α-As2Te3 in C2/m / rVV10 / volume: 30.7 Å³ per atom; vs observed: volume = 28.35 Å³/atom (300 K, diffraction)
Fe2CoGa in F-43m / DFT-PBE / volume: 11.8 Å³ per atom; vs observed: Fe2CoGa (Fm-3m): volume = 11.99 Å³/atom (diffraction)
NbI5 in P-1 / DFT-r2SCAN / volume: 41.9 Å³ per atom; vs observed: volume = 37.95 Å³/atom (diffraction)
grossite (CaAl4O7) / LAK / volume: 12.5 Å³ per atom; vs observed: volume = 12.32 Å³/atom (diffraction)